Experiment gives bulk Sc2S3 (Fddd) a band gap of 2.53 eV (powder, diffuse reflection spectroscopy).
Task: estimate the HISS result for the Sc$_{2}$S$_{3}$(10$\bar{1}$0) surface (space group R$\bar{3}$c, rhombohedral) (5.5 Å thin film).
Answer: calculated band gap 3.29 eV

Task: estimate the r2SCAN+SOC result for a neutral Pt-on-Te antisite in PtSnTe (space group Pca21) (24-atom cell, from the pure elements) (remark: doubtful: it includes the strain energy of another functional's geometry).
Answer: formation energy 1.89 eV

Q: What does HSE06 give for the neutral v$_{Cs}$ defect (next to 6 H) in Cs$_{3}$H$_{2}$F (space group P$\bar{3}$m1, trigonal) (supercell size: 24 atoms, reference: pure elements) (remark: doubtful: it includes the strain energy of another functional's geometry)?
A: The formation energy is 3.33 eV.

Task: estimate the PET-MAD-S 1.6 (machine-learned potential) result for Ag$_{2}$In (space group Pnma, orthorhombic).
Answer: volume 19.0 Å³/atom

Q: What does HSE03 give for the Ti$_{2}$TaSi$_{6}$(001) surface (space group C222, orthorhombic) (6.5 Å thin film)?
A: The work function is 3.95 eV.

Q: What does PET-OMat-S (machine-learned potential) give for the Be$_{Ni}$ defect in gamma-Ni (on 1 of 27 sublattice sites)?
A: The substitution energy is -0.70 eV.

Task: estimate the PET-OMat-S (machine-learned potential) result for Co2SiGe3 (space group Pn-3m).
Answer: transverse speed of sound in a polycrystal 2.578 km/s and elastic Debye temperature 352.9 K

Task: estimate the optB88-vdW result for the BaSr$_{4}$Ca$_{8}$(110) surface (space group C2/m, monoclinic) (15.5 Å thin film).
Answer: density of states within about 0.2 eV of the Fermi level 1.394 states/eV per atom

Q: What does HISS give for the CaAgF$_{3}$(11$\bar{2}$0) surface (space group R3c, rhombohedral) (11.9 Å thin film) (remark: doubtful: it includes the strain energy of another functional's geometry)?
A: The surface energy is 0.48 J/m2.

Task: estimate the LDA result for Pt$_{3}$NiO$_{8}$ (space group R$\bar{3}$m, rhombohedral) (remark: doubtful: it includes the strain energy of another functional's geometry).
Answer: formation energy -0.82 eV/atom

Task: estimate the SevenNet-l3i5 (machine-learned potential) result for Ce$_{4}$TeSe$_{3}$Cl$_{4}$ (space group I4mm, tetragonal).
Answer: transverse speed of sound in a polycrystal 2.051 km/s and elastic Debye temperature 232.0 K

Task: estimate the r²SCAN result for the Zr$_{Mo}$ defect (site 2 of 2) in beta′-MoO$_{3}$ (on 1 of 8 sublattice sites).
Answer: net spin moment of the cell 2 μB and largest spin moment on one atom 0.744 μB

Task: estimate the PBEsol result for the (11-20) surface of AgCu4Al3 (space group P3m1) (5.5 Å film).
Answer: work function 4.27 eV

Task: estimate the r²SCAN result for the neutral v$_{Li}$ defect in NaLiMnS$_{2}$ (space group P1, triclinic) (30-atom simulation cell).
Answer: mean outward shift of the defect site's first shell of neighbours 0.061 Å and largest shift of a host atom 0.138 Å

Task: estimate the r²SCAN result for the Mo$_{Ti}$ defect in Ti$_{2}$NbSn (space group P4/mmm, tetragonal) (on 1 of 16 sublattice sites).
Answer: density of states within about 0.4 eV of the Fermi level 0.765 states/eV per atom

Task: estimate the LDA result for Zr$_{6}$RuInSi (space group P$\bar{6}$, hexagonal).
Answer: density of states within about 0.4 eV of the Fermi level 1.026 states/eV per atom

Experimentally, MgSiO3 (orthorhombic) has a bulk modulus of 107.79 GPa (single crystal, 298 K, adiabatic, Hill average from single-crystal constants, Brillouin scattering).
Task: estimate the PBEsol result for MgSiO$_{3}$ (space group Cm, monoclinic).
Answer: bulk modulus 83 GPa

Task: estimate the PET-MAD-S 1.6 (machine-learned potential) result for Sc$_{8}$TaSbS$_{4}$ (space group Amm2, orthorhombic).
Answer: bulk modulus 77 GPa

Q: What does r2SCAN+SOC give for In substituting for Si in stannite Cu2HgSiTe4 (space group I-42m) (1 in 5) (remark: doubtful)?
A: The substitution energy is -0.86 eV.

Q: What does HSE06 give for MgIn$_{2}$ (space group C2/c, monoclinic)?
A: The density of states within about 0.4 eV of the Fermi level is 0.359 states/eV per atom.

Task: estimate the PBEsol result for the La$_{2}$RuZn$_{4}$(100) surface (space group P4/nmm, tetragonal) (3.5 Å thin film).
Answer: work function 3.85 eV

Task: estimate the PBEsol+D3(BJ) result for the MgAuAg$_{3}$(110) surface (space group Cmcm, orthorhombic) (7.9 Å thin film) (remark: doubtful: the k-mesh, or the interpolation on it, may be too coarse).
Answer: work function 4.15 eV

Q: What does GW (G0W0@r2SCAN) give for the Sb$_{P}$ defect (site 2 of 4) in Ga$_{3}$Al$_{4}$P$_{4}$As$_{3}$ (space group R3m, rhombohedral) (on 1 of 12 sublattice sites)?
A: The calculated widest gap near the Fermi level is 1.904 eV and the calculated gap between filled and empty levels is 1.904 eV.

Task: estimate the r²SCAN result for Ti$_{4}$C$_{2}$SnPb (space group P2/m, monoclinic).
Answer: mean distance from Sn to its 12 nearest neighbours 3.112 Å and mean distance from Pb to its 12 nearest neighbours 3.116 Å

Q: What does PBEsol give for the Ru$_{2}$BiO$_{6}$(11$\bar{2}$0) surface (space group P$\bar{3}$1m, trigonal) (10.4 Å thin film)?
A: The density of states within about 0.2 eV of the Fermi level is 0.856 states/eV per atom.

Task: estimate the TM result for the neutral Te$_{Ti}$ defect in ZrTiTe$_{4}$ (space group P2/m, monoclinic) (supercell size: 24 atoms, reference: pure elements) (remark: doubtful: it includes the strain energy of another functional's geometry).
Answer: formation energy 2.80 eV

Task: estimate the PBEsol result for Ba$_{2}$P (space group Fd$\bar{3}$m, cubic).
Answer: bulk modulus 15 GPa

Q: What does r²SCAN give for the CdZn$_{4}$S$_{3}$Te$_{2}$(010) surface (space group Imm2, orthorhombic) (8.1 Å thin film)?
A: The electron affinity is 3.71 eV.

Q: What does PBEsol+DMFT give for the HoNiBi(110) surface (space group F$\bar{4}$3m, cubic) (4.5 Å thin film)?
A: The largest lasting moment of a d shell in the paramagnet is 0.023 μB and the largest instantaneous moment of a d shell is 0.947 μB.

Q: What does r2SCAN+rVV10 give for the neutral Ti$_{Pt}$ defect (site 1 of 2) in TiPt$_{3}$Te$_{8}$ (space group P$\bar{3}$m1, trigonal) (supercell size: 36 atoms, reference: pure elements) (remark: doubtful: it includes the strain energy of another functional's geometry)?
A: The formation energy is -0.30 eV.

Q: What does HSE06 give for the ScBiSe$_{3}$(010) surface (space group P2$_{1}$/m, monoclinic) (3.9 Å thin film)?
A: The electron affinity is 3.75 eV.

Q: What does PBEsol give for La$_{2}$Pd$_{2}$ZnSn (space group Pmc2$_{1}$, orthorhombic)?
A: The calculated band gap is 0.00 eV.